Simulation summary

When CsAgTe2 in I4/mmm is calculated with DFT (r2SCAN), the theoretical band gap is 0.0 eV.
We ran DFT (r2SCAN) on YHfSe2F3 in No. 44 and found that its volume is 27 Å³/atom.
When Mn2O3 in No. 44 is calculated with r²SCAN+U, the formation energy is -1.9 eV/atom. Experiment gives Mn2O3 (cubic, Ia-3) a formation enthalpy of -959 kJ/mol.
We ran DFT (PBE) on KNO3 in No. 59 and found that its volume is 15 Å³/atom. In experiments on KNO3 (R3m), the volume is 15.92 Å³/atom (diffraction).
When CdInBr3 in No. 62 is calculated with r²SCAN+rVV10, the formation energy is -0.9 eV/atom.
We ran DFT (r2SCAN) on MgMn2Ir4Zn in P4/mmm and found that its shear modulus is 105 GPa and its Young's modulus is 270 GPa.
When ErWB2 in No. 62 is calculated with DFT (PBE), the density is 11.91 g/cm³, the energy above competing phases is 61 meV/atom and the states at Fermi level is 0.45 per eV per atom.
We ran hybrid DFT (HSE06) on Si4BC4S in P-3m1 and found that its theoretical band gap is 1.8 eV.
We ran DFT (PBE) on NiAs-type IrSn and found that its bulk modulus is 155 GPa.
When AgTe in No. 63 is calculated with DFT (PBE), the volume is 29 Å³/atom. As measured, AgTe (Pnma) has a volume of 25.74 Å³/atom (diffraction).
When CsScSe2 in P63/mmc is calculated with r²SCANh, the volume is 29 Å³/atom.
We ran HSE06+D3 on BiB3O3S3 in R3 and found that its theoretical band gap is 2.4 eV.
We ran r²SCAN+rVV10 on Si2H6Te in No. 2 and found that its formation energy is 0.0 eV/atom.
When ScCr(BO3)2 in No. 148 is calculated with hybrid DFT (HSE06), the theoretical band gap is 4.6 eV.
We ran DFT (r2SCAN) on Li3PtPb in No. 174 and found that its volume is 19 Å³/atom.
When Pa3USb5 in P63/mcm is calculated with DFT (PBE), the net magnetic moment is 0.7 μB/atom.